| Formula | Space group | System | Theory | Remark | Result | measured |
|---|---|---|---|---|---|---|
| α-Sr2CrO4 | - | - | vdW-DF | not the ground state; doubtful | density of states N(E) averaged over approximately E_F ± 0.4 eV 0.501 states/eV per atom | - |
| Ti4V3MoN4 | Pmm2 | -1.5% biaxial strain in the (010) plane | DFT (LDA) | - | density of states N(E) averaged over approximately E_F ± 0.4 eV 0.645 states/eV per atom | - |
| trigonal Sc2Ge2Te5 | P3m1, No. 156 | P3m1 order with 36% unlike pairs | rev-vdW-DF2 | - | density of states N(E) averaged over approximately E_F ± 0.4 eV 0.238 states/eV per atom; E_rel (reference: P-3m1 ordering, 29% unlike pairs) 3.776 meV per atom | - |
| tetragonal La3RuAl2O9 | P4/mmm, No. 123 | - | DFT-PBEsol | - | density of states N(E) averaged over approximately E_F ± 0.4 eV 0.186 states/eV per atom | - |
| rhombohedral Ge3Ga2Te6 | R3m, No. 160 | +2% biaxial strain in the (0001) plane | rev-vdW-DF2 | - | density of states N(E) averaged over approximately E_F ± 0.4 eV 0.345 states/eV per atom; strain energy E_s 5.186 meV per atom; mean in-plane stress (negative in compression) 1.522 GPa | - |
| trigonal Mo3Si5C8 | P3m1, No. 156 | +1.5% biaxial strain in the (0001) plane, other dimensions held | DFT-PBEsol | - | density of states N(E) averaged over approximately E_F ± 0.4 eV 0.423 states/eV per atom | - |
| SbB5P6 | Amm2 | on the lattice of AlB5P6 | DFT-PBE | - | density of states N(E) averaged over approximately E_F ± 0.4 eV 0.276 states/eV per atom | - |
| orthorhombic ordered Zr0.25Ti0.75S2 | C222, No. 21 | -1% biaxial strain in the (001) plane | DFT-PBE | - | density of states N(E) averaged over approximately E_F ± 0.4 eV 0.218 states/eV per atom; strain energy E_s 1.155 meV per atom; mean in-plane stress (negative in compression) -0.727 GPa | - |
| ZrMoO4 | P21 | +1.5% uniaxial strain along [001] | DFT-PBEsol | - | density of states N(E) averaged over approximately E_F ± 0.4 eV 0.382 states/eV per atom; strain energy E_s 1.486 meV per atom; stress along the uniaxial loading direction (positive for tension) 3.270 GPa | - |
| hexagonal Ta2Nb2TiMoN6 | P-6, No. 174 | - | DFT-PBEsol | - | density of states N(E) averaged over approximately E_F ± 0.4 eV 0.144 states/eV per atom | - |
| trigonal CoAg2Al3 | P3m1, No. 156 | no spin | DFT (LDA) | - | density of states N(E) averaged over approximately E_F ± 0.4 eV 0.597 states/eV per atom | - |
| cubic Zr3VN4 | Pm-3m, No. 221 | +1% biaxial strain in the (001) plane | DFT-PBEsol | - | density of states N(E) averaged over approximately E_F ± 0.4 eV 0.305 states/eV per atom; maximum spin magnetic moment on a single atom 1.858 μ_B | - |
| trigonal Ti3Nb3Al2C4 | P-3m1, No. 164 | -1% biaxial strain in the (0001) plane | rSCAN | - | density of states N(E) averaged over approximately E_F ± 0.4 eV 0.291 states/eV per atom; strain energy E_s 3.531 meV per atom; mean in-plane stress (negative in compression) -4.314 GPa | - |
| hexagonal HfMn6Sn6 | P6/mmm, No. 191 | +1.5% uniaxial strain along [0001] | DFT (r2SCAN) | - | density of states N(E) averaged over approximately E_F ± 0.4 eV 0.661 states/eV per atom; spin polarization P close to the Fermi level -36.57 %; maximum spin magnetic moment on a single atom 3.633 μ_B | unstrained HfMn6Sn6 (P6/mmm): ordered moment = 2.18 μB (for Mn, at 2 K, by neutron diffraction) |
| hexagonal SrZrRu6Si4 | P6/mmm, No. 191 | at 8 GPa | DFT-PBE | - | density of states N(E) averaged over approximately E_F ± 0.4 eV 0.807 states/eV per atom | - |
| Hf3Zr5N8 | P3m1 | - | DFT-PBEsol | - | density of states N(E) averaged over approximately E_F ± 0.4 eV 0.258 states/eV per atom | - |
| hexagonal Mo3AlC2 | P63/mmc, No. 194 | -1.2% biaxial strain in the (0001) plane | AM05 | - | density of states N(E) averaged over approximately E_F ± 0.4 eV 0.749 states/eV per atom | - |
| orthorhombic CdCoO2 | Pmc21, No. 26 | spins alternating (100) planes | DFT (r2SCAN) | - | density of states N(E) averaged over approximately E_F ± 0.4 eV 0.188 states/eV per atom; maximum spin magnetic moment on a single atom 2.585 μ_B | - |
| AuCuAl4 | Cccm | - | DFT-PBE | - | density of states N(E) averaged over approximately E_F ± 0.4 eV 0.348 states/eV per atom | - |
| hexagonal TaW3S8 | P-6m2, No. 187 | - | DFT (r2SCAN) | - | density of states N(E) averaged over approximately E_F ± 0.4 eV 0.171 states/eV per atom | - |
| orthorhombic Ru2NiAl3 | Pmmm, No. 47 | +1.5% uniaxial strain along [100] | r²SCAN+rVV10 | - | density of states N(E) averaged over approximately E_F ± 0.4 eV 0.318 states/eV per atom; strain energy E_s 2.480 meV per atom; stress along the uniaxial loading direction (positive for tension) 4.096 GPa | - |
| Ti2Sn2S5Se3 | Pm | -2.4% uniaxial strain along [100] | DFT (LDA) | - | density of states N(E) averaged over approximately E_F ± 0.4 eV 0.301 states/eV per atom | - |
| orthorhombic Ti3Rh5 | Pbam, No. 55 | - | DFT (r2SCAN) | - | density of states N(E) averaged over approximately E_F ± 0.4 eV 0.483 states/eV per atom | - |
| TaNb3S4Se4 | P3m1 | +3.6% biaxial strain in the (0001) plane | rev-vdW-DF2 | doubtful: the average over energy may be far from the value at the Fermi level itself, and can even change the other way | density of states N(E) averaged over approximately E_F ± 0.4 eV 0.692 states/eV per atom | - |
| orthorhombic MnCu7As4 | Amm2, No. 38 | - | DFT-PBE | - | density of states N(E) averaged over approximately E_F ± 0.4 eV 0.391 states/eV per atom; spin polarization P close to the Fermi level -4.35 %; maximum spin magnetic moment on a single atom 3.101 μ_B | - |
| tetragonal Pb3SnNb2O9 | P4/mmm, No. 123 | - | DFT-PBEsol | - | density of states N(E) averaged over approximately E_F ± 0.4 eV 0.296 states/eV per atom | - |
| cubic Au6SbAsO8 | P23, No. 195 | - | DFT (r2SCAN) | - | density of states N(E) averaged over approximately E_F ± 0.4 eV 0.459 states/eV per atom | - |
| trigonal Si2CGe | P3m1, No. 156 | -2.25% uniaxial strain along [0001] | GFN1-xTB (tight binding) | - | density of states N(E) averaged over approximately E_F ± 0.4 eV 0.081 states/eV per atom; strain energy E_s 5.732 meV per atom; stress along the uniaxial loading direction (positive for tension) -5.164 GPa | - |
| monoclinic WNb3STe7 | Pm, No. 6 | - | rev-vdW-DF2 | - | density of states N(E) averaged over approximately E_F ± 0.4 eV 0.555 states/eV per atom | - |
| cubic Sn3Sb4 | I-43d, No. 220 | at 20 GPa | DFT (r2SCAN) | - | density of states N(E) averaged over approximately E_F ± 0.4 eV 0.492 states/eV per atom | - |
| CrNbN2 | P-6m2 | spins alternating (0001) planes | DFT-PBEsol | - | density of states N(E) averaged over approximately E_F ± 0.4 eV 0.631 states/eV per atom; maximum spin magnetic moment on a single atom 0.007 μ_B; E − E(FM start) 2.22 meV per Cr atom | - |
| hexagonal AlB5P6 | P-62m, No. 189 | - | DFT (r2SCAN) | doubtful | density of states N(E) averaged over approximately E_F ± 0.4 eV 0.046 states/eV per atom | - |